Calculated properties

Calculations on AlCrTiC [No. 164] (+1% biaxial strain in the (0001) plane) with WC yield a cell volume per atom of 12.4 Å^3/atom.
Calculations on Al₈Cr₃LiO₁₇ [No. 8] with PBE+U yield a cell volume per atom of 11.4 Å^3/atom.
With MACE-MPA-0 (machine-learned potential), we obtain for SnZrBa₂O₆ [No. 123] (-1.2% biaxial strain in the (001) plane) a cell volume per atom of 14.8 Å^3/atom.
With SevenNet-l3i5 (machine-learned potential), we obtain for NiAs-type nickel monotelluride (-1.5% biaxial strain in the (0001) plane) a cell volume per atom of 18.2 Å^3/atom. As measured, unstrained NiTe (P63/mmc) has a volume of 18.15 Å³/atom (diffraction).